Q: What does PET-OMat-S+D3(BJ) (machine-learned potential) give for Li3PSeS3 (space group Cm)?
A: The average volume per atom is 19.3 A^3/atom.

Q: What does PBE give for Na2TaNbS6 (space group R3)?
A: The average volume per atom is 21.9 A^3/atom.

Q: What does PET-OMat-S+D3(BJ) (machine-learned potential) give for Al4Sb2AsP (space group P-42m)?
A: The average volume per atom is 25.1 A^3/atom.

Task: estimate the PBE result for LaSi2NbO8 (space group I-4m2).
Answer: average volume per atom 12.1 A^3/atom

Task: estimate the PBE+D3(BJ) result for MgCdSSe (space group P3m1).
Answer: average volume per atom 25.4 A^3/atom

Q: What does PBE give for CSi4 (space group P1)?
A: The average volume per atom is 15.8 A^3/atom.

Q: What does PBE give for MnFe2 (space group P-3m1)?
A: The average volume per atom is 11.3 A^3/atom.

Task: estimate the PBE result for orthorhombic Cu2GeSe3.
Answer: average volume per atom 22.5 A^3/atom
Measurements on Cu2GeSe3 (Cc) find a volume of 21.48 Å³/atom (293 K, diffraction).

Q: What does PBEsol give for Sr4HfZrSn2O12 (space group I4/m)?
A: The average volume per atom is 13.5 A^3/atom.

Task: estimate the PBE+D3(BJ) result for As2Se3 (space group P2_1/c).
Answer: average volume per atom 24.1 A^3/atom
Experimentally, it has a volume of 25.93 Å³/atom (diffraction).

Task: estimate the MACE-MPA-0 (machine-learned potential) result for In5As3Sb2 (space group Cm).
Answer: average volume per atom 32.2 A^3/atom

Q: What does MACE-MPA-0 (machine-learned potential) give for Cr3CuC (space group Pm-3m)?
A: The average volume per atom is 11.2 A^3/atom.

Task: estimate the RPBE result for ZnPb3 (space group Pm-3m).
Answer: average volume per atom 30.1 A^3/atom

Q: What does MACE-MPA-0 (machine-learned potential) give for Si2ZrTiO8 (space group Pmm2)?
A: The average volume per atom is 15.9 A^3/atom.

Task: estimate the PBEsol result for ScPb2NbO6 (space group Amm2).
Answer: average volume per atom 13.7 A^3/atom

Task: estimate the Stillinger-Weber (force field) result for Cd2ZnSTe2 (space group Imm2).
Answer: average volume per atom 28.8 A^3/atom

Q: What does PET-MAD-S 1.6 (machine-learned potential) give for tetragonal TlInTe2 (space group I4/mcm)?
A: The average volume per atom is 34.1 A^3/atom.
In the lab, it shows a volume of 32.28 Å³/atom (diffraction).

Q: What does LDA give for anti-CdCl2-type Y2C?
A: The average volume per atom is 21.5 A^3/atom.
In the lab, it shows a volume of 22.71 Å³/atom (diffraction).

Task: estimate the SevenNet-0 (machine-learned potential) result for SrYTiB2O7 (space group R3).
Answer: average volume per atom 17.4 A^3/atom

Task: estimate the MACE-MPA-0 (machine-learned potential) result for Al8PAs7 (space group Cm).
Answer: average volume per atom 23.0 A^3/atom

Task: estimate the MACE-MPA-0 (machine-learned potential) result for Cu3Au-type Ni3Pt.
Answer: average volume per atom 12.2 A^3/atom

Task: estimate the PBEsol result for In4PAs2Sb (space group Pmm2).
Answer: average volume per atom 29.0 A^3/atom

Q: What does PBEsol give for In3GaTe4 (space group P-1)?
A: The average volume per atom is 28.1 A^3/atom.

Q: What does PBE+U give for Sr2TiSnO6 (space group I4/m)?
A: The average volume per atom is 13.2 A^3/atom.